## hafnium nitride [Fm-3m], in the unit cell of TiN
revTPSS results
D(E) averaged from about 0.2 eV below to about 0.2 eV above EF: 0.248 states/eV per atom
⟨vF⟩: 12.69 10⁵ m/s

## Ag₅Cr₈O₁₆ [P-1]
PBE+U results
lattice parameter along the a axis: 6.045 Å
lattice constant b: 6.633 Å
c lattice constant: 10.34 Å

## Ga4AlPAs4 [R3m], +1% biaxial strain in the (0001) plane
PBEsol results
lattice parameter along the a axis: 4.014 Å
c lattice constant: 48.45 Å
volumetric mass density: 4.691 g/cc
average nearest-neighbour interatomic distance: 2.432 Å
shortest P–neighbor distance in the first coordination shell: 2.360 Å
longest P–neighbour distance in the first coordination sphere: 2.426 Å

## MoTi₃S₇Se [P3m1], ε_[11-20] = +2.4%, uniaxial
PBE+D3(BJ) results
lattice parameter along the a axis: 3.275 Å
c lattice constant: 23.56 Å
volumetric mass density: 4.056 g/cc
average nearest-neighbour interatomic distance: 2.422 Å
shortest S–neighbor distance in the first coordination shell: 2.386 Å
longest S–neighbour distance in the first coordination sphere: 2.443 Å

## ordered Hf₀.₅Zr₀.₅C [R-3m]
PBEsol results
mean atomic volume: 12.5 A^3/atom

## Ni₂PtIrSi₄ [Pm], ε_[001] = -1%, uniaxial
r2SCAN results
D(E) averaged from about 0.2 eV below to about 0.2 eV above EF: 0.252 states/eV per atom
E_strain: 0.913 meV atom⁻¹
stress along the uniaxial loading direction (positive for tension): -2.120 GPa

## In₃ScO₆ [R3], under biaxial strain of +1.6% in the (0001) plane, other dimensions fixed
PBE results
remark: doubtful
orientationally averaged effective hole mass (harmonic average): 2.175 mₑ

## MgKSb [P4/nmm]
LDA results
remark: doubtful
static dielectric constant ε0: 12.2

## TiZrBa₂O₆ [Fm-3m]
SevenNet-l3i5 (machine-learned potential) results
G_Hill: 91.25 GPa
Hill Young's modulus EH: 229.2 GPa
elastic stiffness constant C11: 279.4 GPa
elastic stiffness constant C12: 94.75 GPa
elastic stiffness constant C44: 90.55 GPa
Poisson's ratio (Voigt–Reuss–Hill average): 0.256

## SnGeSe2 [Pmn21]
rev-vdW-DF2 results
mean atomic volume: 25.4 A^3/atom

## AlNb₄ZrN₆ [P3m1]
PET-OMat-S (machine-learned potential) results
remark: without LO-TO splitting
ω_max(Γ): 641 1/cm

## Ba4MgZnAs4 [I222], -1.5% biaxial strain in the (001) plane
PET-OMat-S (machine-learned potential) results
E_strain: 3.316 meV atom⁻¹
average in-plane stress (σxx + σyy)/2 (tensile > 0): -1.135 GPa

## ZrSi₄C₅ [I-4]
PBEsol results
volumetric mass density: 3.855 g/cc
average nearest-neighbour interatomic distance: 1.917 Å
lattice parameter along the a axis: 7.073 Å
c lattice constant: 4.540 Å
mean bond length between the Zr site and its 4 nearest neighbours: 2.161 Å

## In3Al2As4P [R3m]
PBE+D3 results
average electron effective mass: 0.04 mₑ

## FePd₃ [Fm-3m]
PBE results
D(E) averaged from about 0.2 eV below to about 0.2 eV above EF: 0.696 states/eV per atom
⟨vF⟩: 2.983 10⁵ m/s
spin polarisation near the Fermi level: -46.66 %
largest single-site spin moment (m_max): 3.306 μB
energy difference ΔE with respect to the Pm-3m phase: 86.45 meV atom⁻¹
expt.: FePd3 (Pm-3m): ordered moment 3 μB (for Fe, neutron diffraction)

## GeSiPAs [R3m]
LDA results
enthalpy of formation: 0.22 eV per atom

## Sb2STe2 [R3m]
PET-MAD-S 1.6+D3(BJ) (machine-learned potential) results
minimum optical phonon frequency ω_min at the Γ point (imaginary modes negative): 53.97 1/cm

## Mg₄GeSiO₈ [P3m1]
LAK results
remark: doubtful: it includes the strain energy of another functional's geometry
enthalpy of formation: -2.81 eV per atom

## BiLiCa [P4/nmm]
PBEsol results
mean atomic volume: 25.8 A^3/atom

## In2GaSb2As [Imm2]
PET-OMAD-S (machine-learned potential) results
bulk modulus B: 45 GPa

## Mo₂W₂Nb [Fmmm]
PET-MAD-S 1.6 (machine-learned potential) results
bulk modulus B: 186 GPa

## ordered In₀.₅Ga₀.₅Se, sheet
PBE results
remark: doubtful
orientationally averaged effective hole mass (harmonic average): 2.924 mₑ

## SnPbSr₂O₆ [Fm-3m]
PBEsol results
remark: without LO-TO splitting
ω_max(Γ): 769 1/cm

## Sn₂GeSiO₈ [Pm], (001)-plane biaxial strain: +1.5%
rigid-ion Morse (force field) results
mean atomic volume: 10.5 A^3/atom

## orthorhombic germanium monosulfide [Pnma], ε_[001] = -2%, uniaxial
HSE06@PBE results
remark: doubtful: the k-points may have missed a band edge, or a crossing of bands
calculated band gap: 1.52 eV
expt.: unstrained GeS (Pnma): band gap 1.8 eV (300 K)

## Zn₂Cu₃S₅ [I4/mmm]
LDA results
calculated band gap: 0.00 eV

## Mo₂WGeSi₅ [Cm]
r2SCAN results
D(E) averaged from about 0.2 eV below to about 0.2 eV above EF: 0.075 states/eV per atom

## GaTlCs₂Cl₆ [Fm-3m]
PBEsol results
enthalpy of formation: -1.54 eV per atom

## Hf2ZrTiO8 [P-4m2]
WC results
remark: doubtful
orientationally averaged effective hole mass (harmonic average): 1.213 mₑ

## PbSrH₄ [P4/nmm]
vdW-DF-C09 results
mean atomic volume: 14.4 A^3/atom

## LiCaHgAl [F-43m]
PBEsol results
D(E) averaged from about 0.2 eV below to about 0.2 eV above EF: 0.183 states/eV per atom
⟨vF⟩: 4.981 10⁵ m/s

## Zn3CTe [Pmmm]
LDA results
mean atomic volume: 16.4 A^3/atom